DFT results

Crystal; Symmetry; Case; Functional; Result; experiment
In4AlP4Sb; R3m; -0.5% axial strain in the [0001] direction; GFN1-xTB (tight binding); "strain energy per atom 0.165 meV atom⁻¹; axial stress under uniaxial loading (tensile positive) -0.411 GPa"; -
C6Br2N4S2; P21/c; P = 6 GPa; rVV10; calculated energy band gap 0.44 eV; -
MnOs6Ga6; Immm; using the MnFe6Ga6 cell parameters; r2SCAN meta-GGA; total magnetic moment per atom 0.33 Bohr magnetons per atom; -
molybdenum diselenide (MoSe2); P21/m; -; r2SCAN+D3(BJ); "distance from selenium to the closest atom in its first coordination shell 2.493 Å; distance from selenium to the furthest atom in its first coordination sphere 2.642 Å"; -
FrK2NbO4; I-42m; +3% shear strain between [110] and [001]; B3PW91; calculated energy band gap 5.50 eV; -
W2AlPt; Pmmm; -; r2SCAN-L; E_f -0.12 eV per atom; -
Nb3Mo3PbGe; R3; +3% axial strain in the [0001] direction; HSEsol+SOC; density of states within about 0.2 eV of the Fermi energy 0.337 states/eV per atom; -
cadmium oxide (CdO); Fm-3m; -; r2SCAN meta-GGA; mean atomic volume 13.2 Å^3/atom; volume = 12.94 Å³/atom (diffraction)
C4N5S3; P-1; P = 6 GPa; r2SCAN+rVV10; calculated energy band gap 0.00 eV; -
Ti3Co2Au3; P-62m; +1.12% shear deformation between [11-20] and [0001]; r2SCAN meta-GGA; "mean nearest-neighbour (NN) spacing 2.571 Å; distance from titanium to the closest atom in its first coordination shell 2.510 Å; distance from titanium to the furthest atom in its first coordination sphere 2.952 Å"; -
Ca2TiSnPN3; Pm; under biaxial strain of +2.4% in the (001) plane; r2SCAN meta-GGA; "strain energy per atom 10.14 meV atom⁻¹; mean biaxial stress (tension positive) 4.399 GPa"; -
ZnGaF5; Immm; +1.5% axial strain in the [100] direction; HSE06 hybrid DFT; "distance from fluorine to the furthest atom in its first coordination sphere 1.892 Å; average lateral strain -0.329 %"; -
PtAg5; P-62m; -; EAM (force field); bulk modulus B 121 GPa; -
Re2GaC; P63/mmc; at 5 GPa; DFT (PBEsol); mean atomic volume 12.1 Å^3/atom; -
Li2MgNi3H9; P-3m1; under biaxial strain of +3% in the (0001) plane; vdW-DF-C09; mean atomic volume 7.1 Å^3/atom; -
La2AlGaO6; R-3; -; QSGW; "threshold energy for strong absorption (10 per micrometer) 7.412 eV; reflectance R at λ = 589 nm 10.63 %; RI at 589 nm 1.968; Im(ñ) at 589 nm 0.000; RI at 193 nm 2.306; Im(ñ) at 193 nm 0.000"; -